{"formula": "Bi2AsS2", "sg": "C2/m", "case": "(010) surface, 8.1 Å film", "xc": "HSE06", "remark": "doubtful: the gap is so narrow that the bands may be crossed or inverted", "theoretical E_g [eV]": 0.12}
{"formula": "Hg1 Mg1 O2", "sg": "C2/c, #15", "xc": "rSCAN", "theoretical E_g [eV]": 2.48}
{"formula": "Sc3SiSe2", "sg": "C2/c", "xc": "TM", "theoretical E_g [eV]": 0.00}
{"formula": "As1 Cs2 Na1", "sg": "P6_3/mmc, #194", "xc": "evGW@r2SCAN", "theoretical E_g [eV]": 0.97}
{"formula": "TlBr", "sg": "Cmcm", "measured": "TlBr (Pm-3m): band gap 2.68 eV", "xc": "HSE06", "theoretical E_g [eV]": 2.72}
{"formula": "In8 S2 Se5 Te1", "sg": "Pm, #6", "case": "2D sheet, layer number N = 1", "xc": "HSE06+D3", "theoretical E_g [eV]": 2.35}
{"formula": "Hf1 O4 V1(001) slab", "sg": "P2_1/c, #14", "case": "t_film = 4.9 Å", "xc": "r2SCAN", "theoretical E_g [eV]": 1.02}
{"formula": "Mg1 Ru6 V5", "case": "slab cut parallel to the (001) plane, thickness ≈ 13 Å, indexed as {110} in the underlying cubic cell", "xc": "PBEsol", "theoretical E_g [eV]": 0.00}
{"formula": "Mn4 Ti3 V1", "sg": "P4/mmm, #123", "xc": "HSE06", "theoretical E_g [eV]": 0.00}
{"formula": "Bi1 Ga1 Sb2 Se6", "sg": "Cm, #8", "xc": "HSE06", "theoretical E_g [eV]": 0.85}
{"formula": "Ba1 Ga2 In2(100) slab", "sg": "I4/mmm, #139", "case": "t_film = 9.5 Å", "xc": "r2SCAN", "theoretical E_g [eV]": 0.00}
{"formula": "Mg3Zr4", "case": "(101) film, about 9 Å thick ({771} on the underlying cubic axes), with Cd for the outermost Mg", "xc": "r2SCAN", "theoretical E_g [eV]": 0.00}
{"formula": "In (indium metal)", "sg": "P4_132, #213", "case": "(001) facet, t_film = 8.1 Å", "measured": "bulk In (I4/mmm): band gap 0 eV (a metal, no gap)", "xc": "HSE06", "theoretical E_g [eV]": 0.00}
{"formula": "Mn1 Pd4 Ti3", "sg": "P4/mmm, #123", "xc": "HSE06", "theoretical E_g [eV]": 0.00}
{"formula": "Fe1 Ni3 Pt4", "sg": "I4/mmm, #139", "xc": "HSEsol", "theoretical E_g [eV]": 0.00}
{"formula": "Ag2HgI4 (silver mercuric iodide)", "sg": "I-42m, #121", "case": "(101) facet, t_film = 11.3 Å", "measured": "Ag2HgI4 (I-4): band gap 2.45 eV (nanostructure, diffuse reflectance)", "xc": "HSE06", "theoretical E_g [eV]": 2.69}
{"formula": "Ag3 Hf1 Pt2 Sc2", "sg": "Amm2, #38", "xc": "HSE06", "theoretical E_g [eV]": 0.00}
{"formula": "Ag1 Mn2 Pd6(001) slab", "sg": "C2/m, #12", "case": "t_film = 7.8 Å", "xc": "HSE06", "remark": "not the ground state", "theoretical E_g [eV]": 0.00}
{"formula": "Al5 Cu4 Rh1", "case": "slab cut parallel to the (110) plane, ≈9-Å-thick layer, film plane {310} in the underlying cubic frame, outermost Cu exchanged for Ag", "xc": "r2SCAN", "theoretical E_g [eV]": 0.00}
{"formula": "Hf1 Mo4 O16 Zr1", "sg": "C2, #5", "xc": "HSE06", "theoretical E_g [eV]": 4.39}
{"formula": "Hg8 S6 Se1 Te1", "sg": "Pm, #6", "xc": "HSE12", "theoretical E_g [eV]": 0.52}
{"formula": "BiInO3", "sg": "Pna21", "xc": "PBEsol+D3", "theoretical E_g [eV]": 2.92}
{"formula": "Br2 Cu1 Li4 N1(100) slab", "sg": "Immm, #71", "case": "t_film = 7.3 Å", "xc": "r2SCAN+D4", "theoretical E_g [eV]": 0.76}
{"formula": "Ag3 Au1 Bi4 Sr4", "sg": "P-43m, #215", "xc": "HSE06", "theoretical E_g [eV]": 0.00}
{"formula": "In1 Pd2 Ti1(10-10) slab", "sg": "P6_3/mmc, #194", "case": "t_film = 7.6 Å", "xc": "r2SCAN", "theoretical E_g [eV]": 0.00}
{"formula": "Zr2Pt2AlBi", "sg": "I-42d", "xc": "r2SCAN+SOC", "theoretical E_g [eV]": 0.97}
{"formula": "Y2Pt6Si", "sg": "R-3m", "case": "(0001) surface, 17.3 Å film", "xc": "HSE06", "theoretical E_g [eV]": 0.00}
{"formula": "CaIrP", "case": "(100) film, about 8 Å thick (on the ordered crystal's own axes), with Ba for the outermost Ca", "xc": "HSE06", "theoretical E_g [eV]": 0.00}
{"formula": "Cu2 Mg4 Y3", "sg": "C2/m, #12", "xc": "PBEsol", "theoretical E_g [eV]": 0.00}
{"formula": "HgZnS2", "case": "(11-20) film, about 8 Å thick (on the ordered crystal's own axes)", "xc": "HSE06", "theoretical E_g [eV]": 2.43}
{"formula": "P1 Pd2(111) slab", "sg": "Fm-3m, #225", "case": "t_film = 13.0 Å", "xc": "PBEsol", "theoretical E_g [eV]": 0.00}
{"formula": "Ca1 Ga1 Rh1 Sr1(11-20) slab", "sg": "R3m, #160", "case": "t_film = 6.4 Å", "xc": "HSE06", "theoretical E_g [eV]": 0.00}